Computed values

hexagonal Al2 O5 Zn2 (P6$_3$/mmc, no. 194); DFT (PBEsol); harmonic mean of the directional hole effective masses: 1.139 m₀
orthorhombic Si7 Sn3 (Imm2, no. 44), using the Ge$_3$Si$_7$ cell parameters; DFT (PBEsol) (remark: doubtful); average DOS within approximately ±0.2 eV of the Fermi level: 0.036 states/eV per atom
trigonal Se (P3$_2$21, no. 154); DFT-LDA; calculated minimum direct band gap: 1.087 eV [measured: smallest direct gap 1.95 eV (at an unstated temperature)]
cubic Ag1 Bi1 Br6 Cs1 K1 (F$\bar{4}$3m, no. 216), +2.25% biaxial strain parallel to (110), zero out-of-plane strain; DFT (PBEsol); calculated minimum direct band gap: 2.178 eV
trigonal Al1 P2 Sc1 (P3m1, no. 156), pressure: 1 GPa; DFT (PBE); dilatation ΔV/V: -1.399 %
trigonal C2 Ge1 Sn3 (P3m1, no. 156); PET-OMAD-S (machine-learned potential); formation energy per atom: 0.7 eV per atom
monoclinic Ge1 Si1 (C2/c, no. 15), pressure: 1 GPa; DFT (PBEsol); volume: 21 A^3/atom
hexagonal Hf1 N2 Nb1 (P$\bar{6}$m2, no. 187), pressure: 10 GPa; DFT (r2SCAN); average DOS within approximately ±0.2 eV of the Fermi level: 0.323 states/eV per atom; average Fermi velocity: 4.843 10⁵ m/s
B1 N1, ultrathin sheet, in-plane strain: +2%, biaxial; hybrid DFT (HSE06); conduction band minimum below the vacuum level: 1.0 eV
cubic Ag1 Ti3 (Pm$\bar{3}$m, no. 221); DFT (PBE); incompressibility: 118 GPa
orthorhombic Co3 Cu3 Sn2 (Pmm2, no. 25); r²SCAN+rVV10; average DOS within approximately ±0.2 eV of the Fermi level: 0.601 states/eV per atom; spin polarisation in the vicinity of the Fermi level: -44.24 %; maximum atom-resolved spin moment: 1.599 μ_B
Cd2HgZnSe4 (Cm); PBEsol0; calculated minimum direct band gap: 1.237 eV
hexagonal Pt3 Sn2 Zn3 (P$\bar{6}$m2, no. 187), (0001)-plane biaxial strain: +3%; DFT (PBEsol); volume: 17 A^3/atom
orthorhombic Al1 B2 N3 (Fmm2, no. 42); hybrid DFT (HSE06); calculated energy band gap: 3.6 eV
InCu7O4 (C2/m), -3% biaxial strain in the (001) plane; LDA+U; calculated minimum direct band gap: 0.638 eV
tetragonal Ba1 Ca1 O6 Ti2 (P4/mmm, no. 123), shear strain of +4.5% between the [110] and [001] directions; rigid-ion Morse (force field); strain-induced change in total energy: 9.140 meV/atom; shear stress σ$_s$: 5.378 GPa
B20 CoSi; DFT (r2SCAN); Hill shear modulus: 132.4 GPa; E$_{Hill}$: 336.6 GPa; elastic modulus C$_{11}$: 416.6 GPa; elastic modulus C$_{12}$: 159.8 GPa; elastic modulus C$_{44}$: 135.1 GPa; ν$_H$: 0.271 [measured: C11 354.3 GPa (single crystal, 6.5 K, sound velocities), C12 133.2 GPa (single crystal, 6.5 K, sound velocities), C44 115.9 GPa (single crystal, 300 K)]
beta-Ge3N4 (P63/m), +1% biaxial strain in the (0001) plane; GLLB-SC; calculated energy band gap: 3.1 eV
Sc2 Te3, ultrathin sheet; DFT (PBEsol); conduction band minimum below the vacuum level: 4.8 eV
rhombohedral Al2 As1 Sb1 (R3m, no. 160); PET-OMat-S+D3(BJ) (machine-learned potential) (remark: without LO-TO splitting); highest phonon wavenumber at q = 0 (without LO–TO splitting): 365 cm^-1
Cd2SSe (C2); DFT (r2SCAN); crystal density: 5.139 g/cc; average distance from each atom to its closest neighbor: 2.578 Å; lattice constant a: 8.503 Å; cell length b: 24.01 Å; c-axis length: 6.013 Å; angle β between the conventional lattice vectors a and c: 135.0 deg
O3-NaRhO$_2$, (0001)-plane biaxial strain: -1.5%; MACE-MPA-0+D3(BJ) (machine-learned potential); volume: 11 A^3/atom [measured: unstrained NaRhO2 (R-3m): volume 10.75 Å³/atom (diffraction)]
trigonal Au3 Co2 In3 (P3m1, no. 156), under uniaxial strain of +1.5% in the [0001] direction; rVV10; average lateral strain: -0.790 %
Ag2CuSn (P3m1), at 2.5 GPa; DFT (r2SCAN); volume: 18 A^3/atom
monoclinic Al1 N8 Sc3 Y4 (P2/m, no. 10); AM05; calculated energy band gap: 0.0 eV
SbBr4 (Cmmm); PBEsol+D3(BJ) (remark: doubtful); average DOS within approximately ±0.4 eV of the Fermi level: 0.251 states/eV per atom
trigonal Hg1 S2 Zn1 (P3m1, no. 156); DFT-LDA (remark: doubtful: it includes the strain energy of another functional's geometry); formation energy per atom: -0.5 eV per atom
trigonal C6 Cr2 Ta3 V1 (P3, no. 143); DFT (r2SCAN); average DOS within approximately ±0.4 eV of the Fermi level: 0.432 states/eV per atom
rhombohedral In2 S3 (R$\bar{3}$c, no. 167); DFT (PBE); lattice constant a: 6.663 Å; c-axis length: 17.89 Å; crystal density: 4.721 g/cc; average distance from each atom to its closest neighbor: 2.593 Å; minimum first-shell coordination distance d$_{min}$ of S: 2.593 Å; maximum distance from S to its first-shell neighbors: 2.735 Å [measured: a = 6.561, c = 17.57 Å (diffraction); In2 S3 (β, I41/amd): density 4.61 g/cm³]
wurtzite GeC, starting prototype: wurtzite; MACE-MPA-0 (machine-learned potential); volume: 12 A^3/atom
TeGeO4 (Cmmm); r²SCAN+rVV10; harmonic mean of the directional hole effective masses: 0.565 m₀
monoclinic S1 Se1 Sn1 (P2/m, no. 10), under uniaxial strain of +3% in the [001] direction; PBE+D3(BJ); calculated minimum direct band gap: 0.865 eV